Calculated properties

| formula | space group | system | theory | remark | result | lab value |
|---|---|---|---|---|---|---|
| triclinic NaLa2TaS4O2 | P1 | - | DFT-PBEsol | - | lowest optical phonon at the zone centre (negative if imaginary) 63.69 cm⁻¹; mean electronic relative permittivity 6.718; long-wavelength refractive index (mean over directions) 2.592 | - |
| Na2PbHgCl6 | R3 | +1.5% uniaxial strain along [1-100], other dimensions held | DFT-PBEsol | - | lowest optical phonon at the zone centre (negative if imaginary) 51.27 cm⁻¹; mean electronic relative permittivity 3.872; long-wavelength refractive index (mean over directions) 1.968 | - |
| monoclinic ordered Cd0.75Hg0.25Se0.25S0.5Te0.25 | Cm | - | DFT-PBEsol | - | shear modulus (Hill average) 14.66 GPa; Young's modulus (Hill average) 40.11 GPa; highest zone-centre vibration of the computed cell 262.0 cm⁻¹; energy of mixing from Cd3HgSe3Te and Cd3HgS3Te in the Cm structure -0.012 meV/atom; Poisson's ratio (Hill average) 0.368; longitudinal speed of sound in a polycrystal 3.415 km/s | - |
| Al3N2Sb | P3m1 | on the lattice of Al3N2As | DFT (r2SCAN) | - | mean distance to the nearest neighbour 1.979 Å; mean distance from the Sb site to its 4 nearest neighbours 2.548 Å | - |
| monoclinic ordered ZrS0.5SeTe0.5 | Cm | -1.5% strain along the [010] axis, no transverse cell relaxation | GAM | - | density of states within about 0.2 eV of the Fermi level 0.121 states/eV per atom | - |
| hexagonal BaPt3Ni2 | P6/mmm | - | OFR2 | - | energy of formation -0.44 eV/atom | - |
| monoclinic ordered ScP0.25As0.25Sb0.5 | P2/m | - | DFT (r2SCAN) | - | density of states within about 0.4 eV of the Fermi level 0.188 states/eV per atom | - |
| Ba2LaSbO6 | R-3 | - | DFT (LDA) | - | calculated band gap 4.05 eV | - |
| ZrGeO4 | I41/amd | -0.5% biaxial strain in the (001) plane | DFT (r2SCAN) | without LO-TO splitting | top optical phonon 917 cm-1 | unstrained ZrGeO4 (I41/a): highest zone-centre phonon 802 cm⁻¹ (powder, Raman spectroscopy) |
| trigonal TaTiMo4 | P-3m1 | - | hybrid DFT (HSE06) | - | density of states within about 0.2 eV of the Fermi level 0.669 states/eV per atom | - |
| CsNa2As | R-3m | - | PET-MAD-S 1.6 (machine-learned potential) | - | shear modulus (Hill average) 9.46 GPa; Young's modulus (Hill average) 23.12 GPa; elastic constant C11 49.01 GPa; elastic constant C12 8.30 GPa; elastic constant C13 1.15 GPa; elastic constant C33 19.75 GPa | - |
| rhombohedral ordered Mg0.4Cd0.2Zn0.4O | R-3m | +1.5% strain along the [1-100] axis, no transverse cell relaxation | DFT (r2SCAN) | - | mean distance to the nearest neighbour 2.150 Å; shortest distance from O to its first shell of neighbours 2.115 Å; longest distance from O to its first shell of neighbours 2.340 Å | - |
| Al2BAs3 | Imm2 | - | DFT-PBEsol | - | longest distance from Al to its first shell of neighbours 2.461 Å | - |
| rhombohedral TiP | R3m | - | hybrid DFT (HSE06) | - | density of states within about 0.2 eV of the Fermi level 0.219 states/eV per atom; mean Fermi velocity 2.853 10⁵ m/s | - |
| orthorhombic MoRu2 | Cmcm | - | hybrid DFT (HSE06) | - | density of states within about 0.2 eV of the Fermi level 0.719 states/eV per atom | - |
| orthorhombic BaCu3O4 | Cmmm | - | hybrid DFT (HSE06) | doubtful | calculated band gap 2.63 eV | - |
| tetragonal KTlH2I4 | I422 | - | r2SCAN+SOC | - | energy of formation -0.70 eV/atom | - |
| 8H-ZnS | - | (11-20) plane strained biaxially by -0.8% | MACE-MPA-0 (machine-learned potential) | - | energy relative to the unstrained cell 0.987 meV/atom; mean in-plane stress, positive in tension -0.981 GPa | - |
| Ga2AlAs3 | P-3m1 | on the lattice of In2AlAs3 | MS1 | - | density of states within about 0.2 eV of the Fermi level 0.579 states/eV per atom | - |
| O1-NiO2 | P-3m1 | +3.6% shear strain between [1-100] and [0001] | DFT (LDA) | doubtful: it relaxed to a cell whose proportions differ from the given one's by over 8% | energy relative to the unstrained cell 0.479 meV/atom; shear stress 0.416 GPa | - |
| trigonal MgLaPt2Al2 | P-3m1 | - | DFT (r2SCAN) | - | resistivity times mean free path, ρλ (along c) 32.35 10⁻¹⁶ Ω m² | - |
| monoclinic CaFeOS | P21 | (100) plane strained biaxially by -1.2% | HISS | - | calculated band gap 4.11 eV | unstrained CaFeOS (polar hexagonal layered, CaZnOS type, P63mc): band gap 1.43 eV (powder, diffuse reflectance UV-visible spectroscopy) |
| tetragonal BaCaTiSe4 | P4/nbm | - | DFT-PBEsol | - | energy of formation -1.53 eV/atom | - |
| tetragonal ordered Ta0.125Nb0.875 | P4/mmm | constrained to the TaW7 lattice | DFT (r2SCAN) | - | mean distance to the nearest neighbour 2.754 Å; mean distance from the Nb site to its 8 nearest neighbours 2.755 Å | - |